Calculated properties

| Crystal | Space group | Case | Method | Remark | Result | measured |
|---|---|---|---|---|---|---|
| ordered Hg$_{0.2}$Zn$_{0.8}$S$_{0.2}$Te$_{0.8}$ | R3m, no. 160 | - | HISS+SOC | - | calculated VBM–CBM gap 0.65 eV | - |
| Ba$_{2}$PtInO$_{6}$ | Fm$\bar{3}$m, no. 225 | phosphorus-on-oxygen substitution (PO), on 1 of 24 sublattice sites | GGA-PBEsol | - | substitutional energy 4.76 eV | - |
| PtTe | P6$_{3}$/mmc, no. 194 | - | r²SCAN | - | unit-cell edge length a 4.241 Å; unit-cell parameter c 5.617 Å | a = 4.111, c = 5.446 Å (diffraction) |
| Mn6Co6WGe5 | P-62m | middle pair | AM05 | doubtful: it includes the strain energy of another functional's geometry | pair interaction energy (negative = attractive) -0.098 eV | - |
| FeMnCo2Ni8 | P-31m | - | HSE12s | - | net magnetic moment μ 1.61 Bohr magnetons per atom | - |
| Mg$_{5}$ZnO$_{6}$ | R32, no. 155 | indium-on-zinc substitution (InZn), on 1 of 4 sublattice sites | HSE | - | calculated largest energy gap near the Fermi level 3.929 eV; calculated energy gap between occupied and unoccupied states 0.000 eV | - |
| Ag$_{3}$MnF$_{7}$ | Cm, no. 8 | - | GGA-PBEsol | - | closest atom–atom distance 1.799 Å | - |
| CoPt$_{5}$ | P$\bar{6}$2m, no. 189 | - | WC | - | net magnetic moment μ 0.61 Bohr magnetons per atom | - |
| Ba2CuO3 | Immm | - | PBEsol+DMFT | - | largest persistent d-electron local moment in the paramagnet 0.053 μ_B; maximum instantaneous local moment of a d shell 0.689 μ_B | - |
| Ba$_{2}$SrNBi | P2/m, no. 10 | tin-on-bismuth substitution (SnBi), on 1 of 6 sublattice sites | HSE | - | calculated largest energy gap near the Fermi level 0.228 eV; calculated energy gap between occupied and unoccupied states 0.000 eV | - |
| GeS | P6$_{3}$mc, no. 186 | two-dimensional structure, N = 2 layers | rVV10 | - | cleavage energy E$_{cl}$ 0.58 J m-2 | - |
| IrAl$_{6}$Si$_{2}$ | P31m, no. 157 | - | GGA-PBEsol | - | DOS within ~0.4 eV of E$_{F}$ 0.238 states/eV per atom | - |
| SrNi$_{4}$Ga$_{2}$ | I4/mcm, no. 140 | (101) surface, 10.5 Å thin film | r²SCAN | - | specific surface energy 1.29 J m-2 | - |
| MoIrAl | Imma, no. 74 | (100) surface, 13.7 Å thin film | HSE | - | calculated VBM–CBM gap 0.00 eV | - |
| Ca$_{2}$Au$_{3}$Al$_{4}$Si$_{2}$ | Cmmm, no. 65 | - | MACE-MPA-0 (machine-learned potential) | - | shear modulus (VRH average) 33.86 GPa; E$_{VRH}$ 89.03 GPa; ν (Hill average) 0.315; polycrystalline longitudinal sound velocity 4.448 km/s; transverse elastic wave velocity in the polycrystal 2.313 km/s; θ$_{D}$ from elastic constants 284.3 K | - |
| Ba$_{2}$Au$_{3}$SnSb$_{4}$ | C222, no. 21 | - | HSE | - | DOS within ~0.4 eV of E$_{F}$ 0.248 states/eV per atom | - |